Simulation summary

KCaVO4 (Pnma) by DFT-r2SCAN → atomic volume 14.3 Å³/atom
tetragonal ZrOS (P4/nmm) by r2SCAN+rVV10 → atomic volume 13.7 Å³/atom [expt.: ZrOS (P213): volume 15.40 Å³/atom (diffraction)]
Lu2Ge2O7 (C2/m) by DFT-r2SCAN → atomic volume 13.6 Å³/atom [expt.: Lu2Ge2O7 (P41212): volume 12.43 Å³/atom (diffraction)]
La2MgPdO6 (P2_1/c) by DFT-r2SCAN → atomic volume 12.3 Å³/atom
Nd28C2O41 (P3) by DFT-r2SCAN → atomic volume 15.6 Å³/atom
Pd5Pt4Bi (I4/mmm) by DFT-r2SCAN → atomic volume 15.9 Å³/atom
Mg14NiSn16SiP32 (P1) by r2SCANh → atomic volume 24.3 Å³/atom
ruthenium diboride (RuB2) (C2/m) by DFT-r2SCAN → atomic volume 9.0 Å³/atom [expt.: RuB2 (Pmmn): volume 8.97 Å³/atom (diffraction)]
Na2GaTeO4F3 (Imma) by DFT-r2SCAN → atomic volume 12.0 Å³/atom
Dy2NF2 (P-3m1) by r2SCAN+rVV10 → atomic volume 13.7 Å³/atom
Mo3N4 (P63/m) by DFT-r2SCAN → atomic volume 12.0 Å³/atom
GdGaAl22Ge6O48 (P1) by DFT-r2SCAN → atomic volume 10.0 Å³/atom
AgCuBeSiTe4 (I-4) by DFT-HSE06 → atomic volume 26.7 Å³/atom
lutetium cobaltite perovskite (Pnma) by DFT-r2SCAN → atomic volume 9.9 Å³/atom [expt.: volume 10.01 Å³/atom (diffraction)]
MgCuBi (F-43m) by HSE06+D3 → atomic volume 20.2 Å³/atom
Ba23HgSb8(BO3)8 (P3m1) by HSEsol → atomic volume 24.5 Å³/atom
La2Th3O (C2/m) by DFT-r2SCAN → atomic volume 28.8 Å³/atom
Cs2RbLi2Te2 (P4/nmm) by r2SCAN+rVV10 → atomic volume 41.0 Å³/atom
LBO (lithium triborate) (Pna2_1) by DFT-r2SCAN → atomic volume 8.9 Å³/atom [expt.: volume 8.91 Å³/atom (273 K, diffraction)]
Ba3Ti2O7 (I4/mmm), no spin by DFT-r2SCAN → atomic volume 14.3 Å³/atom
La2ZnNiO6 (P2_1/c) by HSEsol → atomic volume 11.1 Å³/atom
LaAs3O9 (C2221) by DFT-r2SCAN → atomic volume 15.6 Å³/atom
MgMo9Zn7Al18Ge (P1) by DFT-r2SCAN → atomic volume 14.7 Å³/atom
rhombohedral K2Sn2O3 (R-3m) by r2SCAN+rVV10 → atomic volume 20.8 Å³/atom [expt.: volume 21.28 Å³/atom (diffraction)]
GeAs4Te7 (P-3m1) by r2SCAN+rVV10 → atomic volume 27.8 Å³/atom
MgPd3Sb8 (R-3) by DFT-r2SCAN → atomic volume 24.4 Å³/atom
CdP2O4F4 (P2/c) by r2SCAN+rVV10 → atomic volume 13.5 Å³/atom
NbSb (P6_3/mmc) by DFT-r2SCAN → atomic volume 21.2 Å³/atom
Ra2OsO6 (Fm-3m) by DFT-r2SCAN → atomic volume 16.5 Å³/atom
Sc3B4Cl (P-6m2) by DFT-r2SCAN → atomic volume 11.9 Å³/atom
Cs2NaTa2As4O12Cl (Fd-3) by DFT-r2SCAN → atomic volume 20.2 Å³/atom
Ba5Zn3O (P4/mmm) by r2SCAN+rVV10 → atomic volume 31.3 Å³/atom